Calculations on RbKCuAs in P21/m with PET-OMat-S (machine-learned potential) yield a V/N of 30.3 Å³ per atom.
Calculations on GaInNNi6 in P4/nmm with LAK yield a density of states within about 0.4 eV of the Fermi energy of 0.564 states/eV per atom.
With DFT (LDA), we obtain for CoRu5Ta2 in P4/mmm a density of states within about 0.2 eV of the Fermi energy of 1.162 states/eV per atom.
Calculations on Br7CuRb2 in I4/mmm with hybrid DFT (HSE06) yield a calculated density of 3.686 g/cm3, an average nearest-neighbour interatomic distance of 2.714 Å, an a of 7.924 Å, a c-axis length of 11.39 Å and a mean Cu-site bond distance (CN = 4) of 2.327 Å.
Calculations on Co3FePd3 in Cm with PET-OMat-S (machine-learned potential) yield a lowest zone-center optical phonon frequency (negative if imaginary) of 86.54 cm⁻¹.
Calculations on Al2Co2CuHfIr2 in P-4m2 with DFT (LDA) yield a computed bandgap energy of 0.00 eV.
With rSCAN, we obtain for Ge2SSnTe2 in P-3m1 a density of states within about 0.2 eV of the Fermi energy of 0.032 states/eV per atom.
Measurements on unstrained Ge (Fd-3m) find a refractive index of 4.2 (at 2100 nm). With r2SCANh, we obtain for 4H-germanium in P63/mmc (sheared by +3% between the [11-20] and [1-100] axes) (remark: doubtful: the k-mesh, or the interpolation on it, may be too coarse) a 589 nm reflectivity of 41.50 % and a n at 589 nm of 4.579.
Calculations on BaLu2O4 in Fd-3m with LAK yield a CBM effective mass of 0.40 m_e.
Calculations on Pd3Sc4Zn in P4/mmm with DFT-PBEsol (remark: doubtful) yield a density of states within about 0.2 eV of the Fermi energy of 0.682 states/eV per atom.
With DFT (LDA), we obtain for Ni4W in I4/m an E_f of -0.15 eV per atom.
With DFT (r2SCAN), we obtain for 21H-SiC in P3m1 (+3% biaxial strain in the (0001) plane) a relative change in the (0001) interplanar spacing of -0.503 %.
With SevenNet-0 (machine-learned potential), we obtain for CoRhTiTl in F-43m a V/N of 15.7 Å³ per atom.
With MACE-MPA-0 (machine-learned potential), we obtain for NiSe4Y5 in I4/m a V/N of 24.2 Å³ per atom.
Calculations on NiSiSm in I41md with PBEsol+SOC yield a density of states within about 0.2 eV of the Fermi energy of 3.582 states/eV per atom, a largest on-site spin moment of 5.271 Bohr magnetons and a largest absolute orbital contribution to an atom's magnetic moment of 2.170 Bohr magnetons.
With DFT (r2SCAN), we obtain for Au2Ba3P4Zn2 in P-3m1 (under 8 GPa pressure) an a of 4.190 Å, a c-axis length of 15.94 Å, a calculated density of 7.267 g/cm3, an average nearest-neighbour interatomic distance of 2.624 Å, a shortest Ba–neighbor distance in the first coordination shell of 3.119 Å and a longest Ba bond length in the first coordination shell of 3.542 Å.
With r2SCAN+D3(BJ), we obtain for NaCl-type indium(II) telluride (ε_[110] = +1%, uniaxial) a density of states within about 0.2 eV of the Fermi energy of 0.459 states/eV per atom, a Fermi velocity averaged over the Fermi surface of 9.866 10⁵ m/s, an E_strain of 0.352 meV/atom and a uniaxial stress (tension positive) of 0.443 GPa.
With DFT (r2SCAN), we obtain for AgBiIn2 in R3m a V/N of 27.1 Å³ per atom.
With DFT (r2SCAN), we obtain for PSc5Se4 in I4/m (ε_[100] = -1.6%, uniaxial) a computed bandgap energy of 0.00 eV.
Calculations on Fe3NiSi4 in R3 with vdW-DF2 yield a net spin moment of 0.25 μ_B/atom.
In the lab, unstrained P14SnZn (Pnma) shows a band gap of 1.6 eV. With r2SCAN0, we obtain for P14SnZn in Pnma (ε_[010] = -3%, uniaxial) a computed minimum direct energy gap of 2.708 eV.
Calculations on MoSi2V2 in P4/mbm with DFT (r2SCAN) yield an E_f of -0.46 eV per atom.
Calculations on MoNiRu5Ti in Pmm2 with DFT-PBEsol yield a density of states within about 0.2 eV of the Fermi energy of 0.875 states/eV per atom.
With DFT-PBEsol, we obtain for LaMn2Sn2 in I4/mmm (remark: not the ground state) a net spin moment of 1.40 μ_B/atom.